## Pt
LDA results
electronic density of states near the Fermi level (within about 0.2 eV): 1.710 states/eV per atom
⟨vF⟩: 4.517 10⁵ m/s
modulus of rigidity (Hill average): 69.69 GPa
Young's modulus (Voigt–Reuss–Hill average): 194.6 GPa
stiffness matrix element C11: 387.6 GPa
stiffness matrix element C12: 275.5 GPa
experiment: shear modulus = 61 GPa (fcc), Young's modulus = 170 GPa (polycrystal, wire), C11 = 348.7 GPa (single crystal, 300 K, inelastic X-ray scattering), C12 = 251 GPa (fcc)

## Ag3CuNi2Sn2 [Pm], +2.25% shear strain between [100] and [010]
PBE results
electronic density of states near the Fermi level (within about 0.2 eV): 0.439 states/eV per atom